Hf3Ti2Ni4Ir11 in P4/mmm
functional: DFT-r2SCAN
mean atomic volume: 14 Å3/atom

LaO₆TaTi in Cc
functional: DFT-r2SCAN
mean atomic volume: 13 Å3/atom

Ca₂Fe₂O₈V in P1
functional: DFT-r2SCAN
mean atomic volume: 12 Å3/atom

CaMn₃O₆ in R3
functional: DFT-r2SCAN
mean atomic volume: 11 Å3/atom
experiment: CaMn3O6 (P21/c): volume = 10.85 Å³/atom (diffraction)

BeLiNi₂Si₂ in P-3m1
functional: DFT-r2SCAN
mean atomic volume: 10 Å3/atom

GePtU in Pnma
functional: DFT-PBE
mean atomic volume: 20 Å3/atom
experiment: GePtU (Imm2): volume = 19.49 Å³/atom (diffraction)

Ba₃Cr₃N₈ in Cmm2
functional: DFT-r2SCAN
mean atomic volume: 17 Å3/atom

NbIr2B2 in Cc
functional: DFT-PBE
mean atomic volume: 12 Å3/atom

BiCaI₆K in R3
functional: vdW-DF-cx
mean atomic volume: 44 Å3/atom

F₄MnRb in P2₁/c
functional: DFT-r2SCAN
mean atomic volume: 15 Å3/atom

AuCaEuN in Cmcm
functional: DFT-r2SCAN
mean atomic volume: 20 Å3/atom

NaY(CO3)2 in R-3
functional: DFT-HSE06
mean atomic volume: 12 Å3/atom

CoCsS₂ in I-42d
functional: DFT-r2SCAN
mean atomic volume: 27 Å3/atom

BN in R3m
functional: vdW-DF-cx
mean atomic volume: 6 Å3/atom
experiment: BN (F-43m): volume = 5.91 Å³/atom (diffraction)

CaCdGe in P-62m
functional: DFT-r2SCAN
mean atomic volume: 23 Å3/atom

O₈Re₃ in Cmmm
functional: DFT-PBE
mean atomic volume: 13 Å3/atom

AlLi₃O₃ in P-31m
functional: DFT-r2SCAN
mean atomic volume: 8 Å3/atom

I₆Pb₂Sr in P-31m
functional: r²SCAN+rVV10
mean atomic volume: 43 Å3/atom

AgInTe2 in Pmc21
functional: r²SCAN+rVV10
mean atomic volume: 33 Å3/atom
experiment: AgInTe2 (I-42d): volume = 33.02 Å³/atom (diffraction)

I₄Nb in C2/m
functional: r²SCAN+D4
mean atomic volume: 37 Å3/atom

Br₄Cl₂MnNb in C2
functional: r²SCAN+U+rVV10
mean atomic volume: 28 Å3/atom

AsCrO₃ in R-3
functional: r²SCAN+U
mean atomic volume: 14 Å3/atom

hcp Zn in P63/mmc
functional: DFT-r2SCAN
mean atomic volume: 14 Å3/atom
experiment: volume = 15.21 Å³/atom (diffraction)

GdRuB4 in Cmmm
functional: DFT-r2SCAN
mean atomic volume: 10 Å3/atom

CFO₃Rb₃ in R-3c
functional: DFT-PBE
mean atomic volume: 20 Å3/atom
experiment: volume = 18.92 Å³/atom (diffraction)

Cs₂GeSi in P-42m
functional: DFT-r2SCAN
mean atomic volume: 52 Å3/atom

Nd2O2(O2) in C2/m
functional: DFT-r2SCAN
mean atomic volume: 14 Å3/atom

NiFeBr4 in P21
functional: r²SCAN+U+rVV10
mean atomic volume: 25 Å3/atom

AlBeLi₂NaS₄ in C2/m
functional: r²SCANh
mean atomic volume: 19 Å3/atom

CuLi₃Te₂ in I-42d
functional: DFT-r2SCAN
mean atomic volume: 21 Å3/atom

OTi₂ in P-31m
functional: DFT-r2SCAN
mean atomic volume: 12 Å3/atom

LiO₂Tl in I4₁/amd
functional: DFT-r2SCAN
mean atomic volume: 12 Å3/atom